Simulation summary

crystal & symmetry & system & functional & remark & result & expt. \\
\hline
NaSmTe$_{2}$ & R-3m & - & r2SCAN & - & energy of formation -1.6 eV/atom & - \\
B2 NiSi & - & - & r2SCAN & - & density 6.57 g/cm³; energy above competing phases 239 meV/atom; cohesive energy 4.90 eV/atom; states at Fermi level 0.21 per eV per atom & NiSi (B31 (MnP type), Pnma): density 5.86 g/cm³ \\
MoSb$_{2}$O$_{6}$ & C2/m & - & HSE06 & - & calculated band gap 2.5 eV & - \\
Sr$_{6}$Ga$_{5}$N & R-3c & (10-14) face & r2SCAN & on (10−14), with the saddle 0.20 eV below the gas & barrier to splitting gaseous NH3 in r2SCAN 0.00 eV & - \\
HfFe & Pm-3m & - & r2SCAN & - & bulk modulus 157 GPa & - \\
Li$_{3}$WO$_{4}$ & P2/c & - & r2SCAN & - & density 6.28 g/cm³; energy above competing phases 92 meV/atom; cohesive energy 5.26 eV/atom & - \\
Y2RhSi2 & C2/m & (20-1) surface & r2SCAN+rVV10 & - & surface energy 1.3 J/m2 & - \\
Mo$_{4}$N$_{3}$ & Imm2 & interstitial Ne & r2SCAN & - & change of the cell's net moment with one Ne atom added 0.00 μB & - \\
21R-Ba$_{7}$Ca$_{2}$Mn$_{5}$O$_{20}$ & - & - & harmonic phonons (r2SCAN+U, with PBEsol+U's Born charges) & - & lowest optical phonon at Γ (negative if imaginary) by r2SCAN+U -29 cm⁻¹; highest phonon at Γ without the LO shift by r2SCAN+U 882 cm⁻¹; lowest phonon among the waves that double the cell (negative if imaginary) by r2SCAN+U -29 cm⁻¹; most imaginary phonon (negative, or 0 if there is none) by r2SCAN+U -29 cm⁻¹; top of the phonon spectrum by r2SCAN+U 901 cm⁻¹ & - \\
Hg2GeTe4 & I-4 & - & HSE06 & - & calculated least direct gap 0.80 eV; calculated band gap with spin-orbit coupling 0.50 eV & band gap 0.4 eV (polycrystal, Goldsmid-Sharp estimate from the measured Seebeck maximum) \\
HfIn$_{31}$Sb$_{32}$ & P-43m & - & r2SCAN+rVV10 & - & energy of formation -0.2 eV/atom & - \\
YMoN$_{3}$ & Pna2$_{1}$ & - & r2SCAN & - & calculated band gap 1.5 eV & - \\
Bi$_{2}$MgTe$_{4}$ & R-3m & - & vdW-DF-cx & - & exfoliation energy 22.6 meV/Å²; depth of a free layer's highest filled level below the vacuum's 5.275 eV; net moment of a free layer 0 μB per nm²; calculated excess of a free layer's least direct gap over its band gap 0.26 eV; calculated excess of a free layer's band gap over the crystal's 0.60 eV & - \\
Co$_{2}$Al$_{5}$ & P6$_{3}$/mmc & - & r2SCAN & - & energy of formation -0.4 eV/atom & formation enthalpy -70 kcal/mol (hexagonal) \\
olivine-type Mg$_{2}$SiSe$_{4}$ & - & - & r2SCAN & - & volume 23 Å³/atom & - \\
MgZr$_{2}$Ga$_{2}$ & P4/mbm & (111) face & r2SCAN & - & work function 4.1 eV & - \\
monoclinic CoGe & C2/m & (31-1) surface, no spin & r2SCAN & - & work function 4.7 eV & - \\
Na$_{2}$BeB$_{2}$O$_{5}$ & C2/c & - & r2SCAN & - & density 2.53 g/cm³; energy above competing phases -14 meV/atom; cohesive energy 5.81 eV/atom & - \\
Sr3WN4 & P-421c & - & r2SCAN+rVV10 & - & calculated band gap 2.5 eV & - \\
InGe$_{2}$Bi & I-42d & - & r2SCAN+rVV10 & - & net moment 0.0 μB/atom & - \\
Nd$_{2}$W$_{2}$C$_{3}$ & C2/m & - & r2SCAN, for its lowest face & - & surface energy 1.48 J/m²; work function 3.26 eV & - \\
MgGa$_{2}$SnAs$_{4}$ & I-42m & (102) face & r2SCAN & on (102), N next to Ga, H to As & barrier to splitting adsorbed NH3 in r2SCAN 1.08 eV; transition-state energy for splitting NH3 in r2SCAN -0.175 eV; energy of NH3's fragments side by side in r2SCAN -0.28 eV & - \\
LaSc$_{5}$Rh$_{4}$ & P4/mmm & - & r2SCAN+rVV10 & - & density 6.78 g/cm³; energy above competing phases 31 meV/atom; cohesive energy 5.68 eV/atom; states at Fermi level 0.51 per eV per atom & - \\
Na$_{2}$TeO$_{4}$ & Pbcn & - & HSE06 & - & net moment 0.0 μB/atom & - \\
ZnInON & Pca2$_{1}$ & - & HSE06 & - & calculated least direct gap 1.37 eV; calculated band gap with spin-orbit coupling 1.36 eV & - \\
CuCd$_{2}$GaS$_{4}$ & Cm & - & r2SCAN & - & net moment 0.0 μB/atom & - \\
Ge23O44(CO4) & C2 & compare: mixture & RPBE against the same mixture relaxed again & - & energy in RPBE above the mixture of its competing phases -41 meV per atom & - \\
KCu$_{4}$Sb$_{2}$ & R-3m & (0001) face & r2SCAN & - & surface energy 0.4 J/m2 & - \\
Pt$_{3}$Be$_{2}$ & P-3m1 & (11-21) face & r2SCAN & - & work function 4.9 eV & - \\
AlB2-type MnB$_{2}$ & - & - & r2SCAN & - & shear modulus 165 GPa; Young's modulus 387 GPa & - \\
SrHo2Al2O7 & I4/mmm & - & HSE06 & 4f levels left out & calculated least direct gap 6.08 eV & - \\
ScIr$_{32}$In$_{15}$B$_{32}$ & C2/m & (110) face & r2SCAN & - & surface energy 1.3 J/m2 & - \\